Simulation summary

HfNbBN in R3m by DFT (r2SCAN) -> cell volume per atom 12.1 Å3/atom
Cs4Si2AsP3 in Cm by r2SCANh -> cell volume per atom 34.0 Å3/atom
D03 Fe3Ga in Fm-3m, at 6 GPa by DFT (PBEsol) -> cell volume per atom 11.2 Å3/atom; vs lab value: Fe3Ga (Pm-3m) at ambient pressure: volume = 12.67 Å³/atom (diffraction)
Ag5Sr in F-43m, #216 by DFT (LDA) -> cell volume per atom 19.3 Å3/atom; vs lab value: Ag5Sr (P6/mmm): volume = 21.29 Å³/atom (diffraction)